First-principles data

Compound & Symmetry & Case & Theory & Cell volume per atom [Å^3/atom] & lab value \\
\hline
In2GaYN4 & Pm & at 3 GPa & optB88-vdW & 15 & - \\
Sn$_{2}$CSi & P3m1 & - & PBE & 21 & - \\
hafnium zirconium aluminum germanide Hf$_{3}$Zr$_{3}$AlGe & R-3 & - & r2SCAN & 21 & - \\
indium gallium nitride InGaN$_{2}$ & Pmc2$_{1}$ & +0.75% uniaxial strain along [010] & GFN1-xTB (tight binding) & 15 & - \\
Al$_2$GaInN$_4$ & Cm & - & PBE & 12 & - \\
indium gallium antimonide InGaSb$_{2}$ & P3m1 & - & LDA & 31 & - \\
magnesium iridium antimonide MgIrSb$_{2}$ & R3m & - & PET-OMat-S (machine-learned potential) & 30 & - \\
Li$_{4}$BN$_{2}$Cl & P4/mmm & - & PBEsol & 17 & - \\
strontium titanium tin oxide Sr$_{2}$TiSnO$_{6}$ & P4/mmm & - & PBEsol & 13 & - \\
LiNbNCl & P-6m2 & at 6 GPa & PET-OMat-S (machine-learned potential) & 13 & - \\
WMo$_{6}$ intermetallic & Fmmm & +0.75% biaxial strain in the (001) plane & PBEsol & 16 & - \\
beta-BiI & C2/m & - & PBE+D3(BJ) & 39 & volume = 39.78 Å³/atom (diffraction) \\
Ru$_{4}$GeSi$_{3}$ & R3 & -1.2% uniaxial strain along [0001] & PET-OMat-S (machine-learned potential) & 14 & - \\
GeSb2Te4 & R3m & - & rev-vdW-DF2 & 31 & - \\
CoNiAl$_{2}$ intermetallic & P2$_{1}$ & at 6 GPa & PBEsol & 11 & - \\
BaNCSCl & P2$_{1}$/m & +3% uniaxial strain along [010] & PBEsol & 22 & unstrained BaNCSCl (P21/m): volume = 23.32 Å³/atom (diffraction) \\